| Formula | Symmetry | Case | Theory | Remark | Result | observed |
|---|---|---|---|---|---|---|
| La2CdPbO4Br2 | Amm2 | - | SG4 | - | mean electronic dielectric constant ε∞ 4.702; polarization-averaged long-wavelength refractive index 2.168 | - |
| Ca3Fe2CuO6 | C2/m, No. 12 | - | PBEsol+SOC | - | density of states N(E) averaged over approximately EF ± 0.4 eV 0.431 states/eV per atom; largest local spin magnetic moment μ_spin 2.871 μ_B; maximum absolute site-resolved orbital moment m_orb 0.106 μ_B | - |
| Hf5InN4 | Pm, No. 6 | - | rVV10 | - | density of states N(E) averaged over approximately EF ± 0.4 eV 0.309 states/eV per atom; Voigt–Reuss–Hill shear modulus 93.32 GPa; E_VRH 234.2 GPa; highest Γ-point phonon frequency of the simulation cell 532.3 cm^-1; ΔE_mix vs. R-3m In3N2 and R-3m Hf3N2 -68.91 meV/atom; polycrystalline Poisson's ratio ν (Hill average) 0.255 | - |
| ordered HfIn0.5Al0.5 | I-4m2, No. 119 | - | r2SCAN | - | phonon-limited in-plane resistivity ρab at 300 K 31.80 μΩ cm; ρph(300 K) along c 21.74 μΩ cm; EPC constant λ 0.187; electronic mean free path at T = 300 K 11.47 nm | - |
| Ag2HgGeSSe3 | Cm, No. 8 | - | PBEsol | - | enthalpy of formation -0.19 eV/atom | - |
| MnIn | P6/mmm, No. 191 | - | HSE12 | - | density of states N(E) averaged over approximately EF ± 0.2 eV 0.360 states/eV per atom; spin polarisation of the electronic states near the Fermi level -15.72 %; largest local spin magnetic moment μ_spin 4.390 μ_B | - |
| ScZrMn4 | F-43m, No. 216 | - | r2SCAN | doubtful: the cells may be in different spin or electronic states, so their differences needn't come from the stated change | lowest optical-branch frequency at the BZ center (negative for an imaginary mode) -60.80 cm^-1 | - |
| HfMoGe2 | R-3m, No. 166 | - | r2SCAN | - | enthalpy of formation -0.10 eV/atom | - |
| CuAlS2 | P63/mmc, No. 194 | - | LDA | - | lowest optical-branch frequency at the BZ center (negative for an imaginary mode) 22.98 cm^-1; mean electronic dielectric constant ε∞ 7.211; polarization-averaged long-wavelength refractive index 2.685 | CuAlS2 (chalcopyrite, I-42d): refractive index 2.4 |
| ordered MgS0.8Se0.2 | C2/m, No. 12 | - | r2SCAN | doubtful | hole effective mass (harmonic mean over directions) 0.729 mₑ | - |
| B2NP | I-42d, No. 122 | uniaxial [100] strain of -1% | vdW-DF-cx | - | computed bandgap 2.34 eV | - |
| VZrCrRu | P4mm, No. 99 | - | PBEsol | - | atomic volume 14.5 Å3/atom | - |
| MnCo7 | Fm-3m, No. 225 | - | HSE03 | - | density of states N(E) averaged over approximately EF ± 0.2 eV 0.383 states/eV per atom; spin polarisation of the electronic states near the Fermi level -33.70 %; largest local spin magnetic moment μ_spin 3.771 μ_B | - |
| Cu3Ni2 | C2/m | on the lattice of Mo3Ni2 | PBEsol | without LO-TO splitting | ω_max(Γ) 195 cm^-1 | - |
| ordered Ba0.5Sr0.5LuSe3 | Cm, No. 8 | - | r2SCAN | - | enthalpy of formation -1.92 eV/atom | - |
| Ga5AlSb6 | R3, No. 146 | - | r2SCAN | - | hole effective mass (harmonic mean over directions) 0.096 mₑ | - |
| ordered AlAs0.8Sb0.2 | I-4, No. 82 | [001] axis strained by +1.6%, remaining dimensions unchanged | HSE06 | - | computed bandgap 1.96 eV | - |
| RbAsCl3F | P1 | - | r2SCAN0 | - | computed minimum direct band gap 5.795 eV | - |
| AlPSiSe | P3m1, No. 156 | - | PBEsol on HSE06 bands + SOC | - | isotropically averaged electron mobility μe at 300 K 69.71 cm²/Vs; mobility of electrons within the basal plane at T = 300 K 63.11 cm²/Vs; μe along c at 300 K 82.90 cm²/Vs; hole mobility μh at 300 K (averaged over directions) 116.3 cm²/Vs; hole mobility perpendicular to the c axis at 300 K 33.70 cm²/Vs; hole drift mobility μp (∥ c, T = 300 K) 281.4 cm²/Vs | - |
| RbPbSbBr6 | P312 | - | r2SCAN | - | enthalpy of formation -1.23 eV/atom | - |
| phi-AgIn2 | I4/mcm | -3% biaxial strain in the (001) plane | LAK | - | density of states N(E) averaged over approximately EF ± 0.2 eV 0.359 states/eV per atom | - |
| K2Tl3InI6 | C2, No. 5 | - | r2SCAN | - | ρ_calc 4.935 g cm⁻³; average nearest-neighbor distance ⟨dNN⟩ 3.519 Å; unit-cell edge length a 8.634 Å; cell length b 15.01 Å; c 8.634 Å; interaxial angle β in the conventional cell 109.4 degrees | - |
| Ba3Sc2Cu2O5S2 | I4/mmm, No. 139 | uniaxial [001] strain of -2.25% | PBEsol+U | - | computed minimum direct band gap 2.247 eV | unstrained Ba3Sc2Cu2O5S2 (I4/mmm): band gap 3.27 eV (powder, diffuse reflectance) |
| Sr2CuS3 | Immm, No. 71 | with the lattice vectors of Ba2CuS3 | HSE06 | - | density of states N(E) averaged over approximately EF ± 0.2 eV 0.101 states/eV per atom | - |
| rock-salt MgSe | Fm-3m | -1.5% uniaxial strain along [111] | PBEsol | without LO-TO splitting | ω_max(Γ) 195 cm^-1 | - |
| AgRuAu2 | I-4m2, No. 119 | - | PBEsol | - | enthalpy of formation 0.41 eV/atom | - |
| CsHS | P21/m | +1% biaxial strain in the (010) plane, other dimensions held | r2SCAN | - | average nearest-neighbor distance ⟨dNN⟩ 1.979 Å; minimum first-shell coordination distance d_min of S 1.344 Å; longest S–X distance (X = first-shell neighbor) 1.344 Å | - |
| ordered Si0.5Ge0.375Sn0.125 | Pm, No. 6 | - | HISS+SOC | - | computed minimum direct band gap 0.715 eV | - |
| Cu2ZnGeTe3Se | P1, No. 1 | - | PBEsol | - | computed bandgap 0.00 eV | - |
| AlGa3TiO8 | Cm, No. 8 | - | LDA | doubtful | average electron effective mass 1.20 mₑ | - |
| RuGe2 | C2/m, No. 12 | [100] axis strained by +1%, remaining dimensions unchanged | r2SCAN | - | density of states N(E) averaged over approximately EF ± 0.2 eV 0.169 states/eV per atom; E_strain 1.522 meV/atom; σ (uniaxial, tension positive) 3.239 GPa | - |
| RbTcF6 | Fm-3m, No. 225 | (110) in-plane biaxial strain of +3%, no out-of-plane cell relaxation | r2SCAN | - | average nearest-neighbor distance ⟨dNN⟩ 2.002 Å; minimum first-shell coordination distance d_min of Rb 2.870 Å; longest Rb–X distance (X = first-shell neighbor) 2.941 Å | - |